With DFT-r2SCAN, we obtain for SrEuAl3O7 (Cmm2) a mean atomic volume of 13.2 Å³/atom.
With r²SCAN+rVV10, we obtain for C7H5ON (P-1) a mean atomic volume of 10.2 Å³/atom. As measured, it has a volume of 10.98 Å³/atom (174 K, diffraction).
Calculations on Rb2Zn3F8 (C2/m) with DFT-r2SCAN yield a mean atomic volume of 16.2 Å³/atom.
With r²SCAN+rVV10, we obtain for Ba3Sn2P4 (P21/c) a mean atomic volume of 30.7 Å³/atom. In the lab, it shows a volume of 30.63 Å³/atom (diffraction).
With DFT-r2SCAN, we obtain for ScPd8In2 (C2/m) a mean atomic volume of 16.1 Å³/atom.
With r²SCAN+rVV10, we obtain for NaCuIrBr6 (P-31c) a mean atomic volume of 25.7 Å³/atom.
With r²SCAN+rVV10, we obtain for SrPtSb (P-6m2) a mean atomic volume of 26.5 Å³/atom.
With r²SCAN+U, we obtain for Tl3NpF7 (Cm) a mean atomic volume of 20.4 Å³/atom.
Calculations on PbCd2Cl6 (P-31m) with r²SCAN+rVV10 yield a mean atomic volume of 26.9 Å³/atom.
With DFT-r2SCAN, we obtain for Y8Pd2Au (C2/m) a mean atomic volume of 27.1 Å³/atom.
Calculations on Fr4TlSbCl12 (P4/mmm) with r²SCAN+rVV10 yield a mean atomic volume of 31.7 Å³/atom.
With r²SCAN+rVV10, we obtain for Cs4Pm3TbSe8 (R-3m) a mean atomic volume of 33.3 Å³/atom.
Calculations on YRhGe (P-62m) with DFT-r2SCAN yield a mean atomic volume of 18.5 Å³/atom.
With r²SCAN+U+rVV10, we obtain for Rb3Hg2MnCl9 (P-3m1) a mean atomic volume of 27.7 Å³/atom.
With r²SCAN+U+rVV10, we obtain for FeF6 (C2/c) a mean atomic volume of 13.6 Å³/atom.
With r²SCAN+rVV10, we obtain for CsYbI3 (Pnma) a mean atomic volume of 44.1 Å³/atom.
With r²SCAN+U, we obtain for FeAuO3 (C2/m) a mean atomic volume of 12.4 Å³/atom.
Calculations on KTlV2Br8 (R-3) with r²SCAN+U+rVV10 yield a mean atomic volume of 33.9 Å³/atom.
With r²SCAN+rVV10, we obtain for CsAs2Te (P21/m) a mean atomic volume of 36.0 Å³/atom.
Calculations on La2Ni3SnGe4 (P-4m2) with DFT-r2SCAN yield a mean atomic volume of 18.5 Å³/atom.
With DFT-r2SCAN, we obtain for Nb4NiRu5 (C2/m) a mean atomic volume of 15.1 Å³/atom.
Calculations on ScCoGe (Pnma) with DFT-r2SCAN yield a mean atomic volume of 15.4 Å³/atom.
Calculations on Mo5RhIr4 (P4/mmm) with DFT-r2SCAN yield a mean atomic volume of 14.7 Å³/atom.
Calculations on Tl3LaY2Te6 (C2/m) with r²SCAN+rVV10 yield a mean atomic volume of 35.2 Å³/atom.